Calculated properties

## InGaAl2As2Sb2 (Pm)
PBE results
formation enthalpy: -0.20 eV per atom

## bismuth tellurochloride (P63mc), 2D sheet, N = 3 layers
PW91 results
calculated energy gap: 0.29 eV
measured: BiTeCl (P63mc): band gap = 0.77 eV (an absorption edge that doping may raise slightly, at 5 K, by infrared transmission, on thin flakes)

## alpha-cesium chloride (Pm-3m), Br on the Cl site, 1 out of 16
SevenNet-l3i5 (machine-learned potential) results
substitution energy E_sub: 0.26 eV

## Hf2CN (P-3m1), (10-10) facet, 8.2 Å thick
PBEsol results
E_surf: 2.77 J m⁻²

## Hf2Sn2SeS3Te4, 2D sheet
PET-OMat-S (machine-learned potential) results
formation enthalpy: -0.63 eV per atom

## WMoSSe3 (P3m1), Cl substituting for Se (site 2 of 3), 1 in 12
LDA results
calculated widest DOS gap near the Fermi level E_F: 0.517 eV
calculated E_gap (HOMO-LUMO): 0.000 eV

## Ta2NbC3 (P-3m1)
PBEsol results
electronic density of states near the Fermi level (within about 0.2 eV): 0.304 states/eV per atom
arithmetic mean of the Voigt and Reuss shear moduli: 222.9 GPa
Young's modulus E in the Hill approximation: 548.0 GPa
C11: 619.4 GPa
C12: 173.2 GPa
C13: 219.0 GPa

## TaNbAs3P (Cm)
PBE results
energy of mixing ΔE_mix (reference states: Nb2As3P and Ta2As3P, both in space group C2/m): -0.539 meV per atom